Simulation summary

crystal; symmetry; case; functional; V/N [Å³ per atom]; experiment
AgMgInS3; Cm; -; GGA-PBEsol; 23.4; -
PtAu; R-3m; -; MACE-MPA-0 (machine-learned potential); 16.7; -
Mg3ZnGe2O8; R-3m, #166; -; PET-OMAD-S (machine-learned potential); 10.2; -
GeBiTe2Se; C2; -1% biaxial strain in the (001) plane; r2SCAN+D3(BJ); 32.0; -
MgGaAlSeS2Te; P1, #1; (001) in-plane biaxial strain of -0.8%; r2SCAN meta-GGA; 25.4; -
Ag2RbPS4; I-42m, #121; -; SOGGA; 22.0; -
AlB2N3; P3m1, #156; +0.5% axial strain in the [11-20] direction; GGA-PBEsol; 7.4; -
AlBN2; P-4m2, #115; P = 2 GPa; GGA-PBEsol; 8.0; -
CdPtIn; F-43m; -; HISS; 21.7; -
CdPbGePAs; P1; -; r2SCAN+SOC; 25.0; -
Al3BPAsSb2; Amm2; -; r2SCAN+D3(BJ); 22.5; -
Cu3Al3SeS5; P31m; -; PET-OMat-S (machine-learned potential); 19.4; -
PtN2O2; R-3m; +1.5% biaxial strain in the (0001) plane; HSE06+D3; 14.0; -
Ta3TiW2C3; P3m1; -; optB86b-vdW; 13.2; -
Nb3CN2; Amm2, #38; -; r2SCAN meta-GGA; 11.7; -
Sc4AsSb2Bi; P2/m; -1.2% biaxial strain in the (001) plane; r2SCAN meta-GGA; 24.3; -
MgZnCdSnSe4; I-4, #82; -; MACE-MPA-0 (machine-learned potential); 29.9; -
Ga2TeS; P63mc, #186; P = 4 GPa; HSE06+D3; 23.5; -
strontium gold silicide SrAuSi; P-6m2, #187; -; PET-OMat-S (machine-learned potential); 24.8; -
intermetallic Co2NiAl2; R3m, #160; -; r2SCAN meta-GGA; 11.6; -
molybdenum boride Mo2B; P-31m, #162; -; PET-MAD-S 1.6 (machine-learned potential); 13.1; Mo2B (I4/mcm): volume = 12.15 Å³/atom (diffraction)
Ag2AsGaO4; P-3m1, #164; -; GGA-PBEsol; 12.9; -
KLu2NbO6; C2/m; -; HSE06 hybrid DFT; 13.5; -
CuPt-ordered Ga2PAs; -; -; r2SCAN meta-GGA; 21.4; -